Computed values

wurtzite mercuric telluride
functional: GGA-PBEsol
remark: doubtful
elastic constant C44: 10.88 GPa
Poisson's ratio (Hill): 0.365
isotropic aggregate VP: 2.754 km/s
vt (polycrystal): 1.271 km/s
Debye temperature from elastic constants: 130.5 K
measured: HgTe (F-43m): Poisson's ratio = 0.344 (isotropic average of measured elastic constants), longitudinal speed of sound = 2.76 km/s (298 K); HgTe (cubic, F-43m): Debye temperature = 143 K

wurtzite zinc(II) selenide (space group P6_3mc, hexagonal)
functional: PET-OMAD-S (machine-learned potential)
elastic constant C44: 24.67 GPa
Poisson's ratio (Hill): 0.303
isotropic aggregate VP: 4.383 km/s
vt (polycrystal): 2.328 km/s
Debye temperature from elastic constants: 274.9 K
measured: ZnSe (F-43m): longitudinal speed of sound = 4.27 km/s (298 K), transverse speed of sound = 2.46 km/s, Debye temperature = 278.5 K (from elastic constants, ultrasonic elastic constants at low temperature); ZnSe (sphalerite, F-43m): Poisson's ratio = 0.28 (CVD material)

Ru2RhPt (space group P3m1)
functional: SevenNet-0 (machine-learned potential)
elastic constant C44: 41.80 GPa
Poisson's ratio (Hill): 0.408
isotropic aggregate VP: 4.807 km/s
vt (polycrystal): 1.895 km/s
Debye temperature from elastic constants: 262.1 K

NaCl-type lutetium monotelluride
functional: GGA-PBEsol
elastic constant C44: 3.24 GPa
Poisson's ratio (Hill): 0.370

Pt (space group Fm-3m)
functional: DFT-LDA
elastic constant C44: 83.98 GPa
measured: C44 = 73.4 GPa (single crystal, 300 K, inelastic X-ray scattering)

Mg2CoAg (space group P4/mmm)
functional: PET-OMat-S (machine-learned potential)
elastic constant C44: 54.60 GPa
Poisson's ratio (Hill): 0.302
isotropic aggregate VP: 4.660 km/s
vt (polycrystal): 2.484 km/s
Debye temperature from elastic constants: 327.3 K

Fe2Au3Ni3 (space group P-4m2, tetragonal)
functional: MACE-MPA-0 (machine-learned potential)
elastic constant C44: 67.71 GPa
Poisson's ratio (Hill): 0.357
isotropic aggregate VP: 4.195 km/s
vt (polycrystal): 1.980 km/s
Debye temperature from elastic constants: 275.4 K

TiNi2Al (space group Fm-3m, cubic)
functional: RPBE
elastic constant C44: 87.76 GPa
Poisson's ratio (Hill): 0.319
isotropic aggregate VP: 6.229 km/s
vt (polycrystal): 3.213 km/s
Debye temperature from elastic constants: 453.4 K
measured: Debye temperature = 411 K (calorimetric, low-temperature specific heat)

NiRuAl6 (space group P-6m2, hexagonal)
functional: PET-OMat-S (machine-learned potential)
elastic constant C44: 44.09 GPa
Poisson's ratio (Hill): 0.338
isotropic aggregate VP: 6.471 km/s
vt (polycrystal): 3.202 km/s
Debye temperature from elastic constants: 433.3 K

SnSSe (space group P3m1, trigonal), on the lattice of GeSSe
functional: DFT-LDA
elastic constant C44: 17.67 GPa

Sc3In2N5 (space group I4/mmm)
functional: PET-OMat-S+D3(BJ) (machine-learned potential)
elastic constant C44: 124.3 GPa

HfV3N4 (space group R-3m, rhombohedral)
functional: PET-MAD-S 1.6 (machine-learned potential)
elastic constant C44: 168.6 GPa

ScZnInO4 (space group R3m, rhombohedral)
functional: SevenNet-l3i5 (machine-learned potential)
elastic constant C44: 49.45 GPa
Poisson's ratio (Hill): 0.339
isotropic aggregate VP: 6.281 km/s
vt (polycrystal): 3.101 km/s
Debye temperature from elastic constants: 439.7 K

gallium(II) telluride (space group P6_3mc, hexagonal)
functional: MACE-MPA-0+D3(BJ) (machine-learned potential)
elastic constant C44: 16.11 GPa

SnSi4C5 (space group R3m, rhombohedral)
functional: PET-OMat-S (machine-learned potential)
elastic constant C44: 132.9 GPa
Poisson's ratio (Hill): 0.167
empirical-model Hv: 23.17 GPa
isotropic aggregate VP: 9.599 km/s
vt (polycrystal): 6.070 km/s
Debye temperature from elastic constants: 878.2 K

TlGaSSe (space group P4/mmm, tetragonal)
functional: PET-OMat-S (machine-learned potential)
elastic constant C44: 16.88 GPa
Poisson's ratio (Hill): 0.381
isotropic aggregate VP: 3.170 km/s
vt (polycrystal): 1.389 km/s
Debye temperature from elastic constants: 162.8 K